First-principles data

MnFe$_{5}$ (100) (space group P2/m), film thickness 4.8 Å
functional: r²SCAN
remark: doubtful
E$_{vac}$ − E$_{F}$: 4.17 eV

In$_{2}$SSe$_{2}$, Pb$_\text{In}$ defect (next to 1 S and 3 Se) in a sheet, 25% Pb substitution
functional: PBEsol
remark: doubtful
E$_{vac}$ − E$_{F}$: 5.84 eV

CoPdSi$_{2}$ (010) (space group P2$_{1}$/m), film thickness 8.2 Å
functional: PBE
E$_{vac}$ − E$_{F}$: 4.60 eV

Sc$_{2}$InN$_{3}$ (001) (space group Immm), film thickness 4.8 Å
functional: LDA
E$_{vac}$ − E$_{F}$: 3.68 eV

HfSnS$_{3}$Se (space group Cm), 2D sheet, 2L
functional: LDA
remark: doubtful
E$_{vac}$ − E$_{F}$: 6.43 eV

Mg$_{3}$Au (0001) (space group P6$_{3}$/mmc), film thickness 12.8 Å
functional: AM05
E$_{vac}$ − E$_{F}$: 3.21 eV

TiNbO$_{4}$ (100) (space group Cmmm), film thickness 9.9 Å
functional: r²SCAN
E$_{vac}$ − E$_{F}$: 4.79 eV

iron (Fe) (space group Fm-3m), (111)-oriented surface, film thickness 5.9 Å
functional: LDA
remark: doubtful
E$_{vac}$ − E$_{F}$: 5.53 eV
expt.: Fe (Im-3m): work function = 4.81 eV ((111) face)

RhAl$_{3}$ (110) (space group P4/mmm), film thickness 6.0 Å
functional: LDA
E$_{vac}$ − E$_{F}$: 4.69 eV

HfTaN$_{2}$ (11-20) (space group P-6m2), film thickness 7.5 Å
functional: r²SCAN
E$_{vac}$ − E$_{F}$: 4.25 eV

covellite CuS (space group P63/mmc), (0001) surface, 13.5 Å film
functional: PBEsol
E$_{vac}$ − E$_{F}$: 3.77 eV

HfTiN (space group Cmmm), (100) surface, 3.5 Å film
functional: PBEsol
E$_{vac}$ − E$_{F}$: 3.83 eV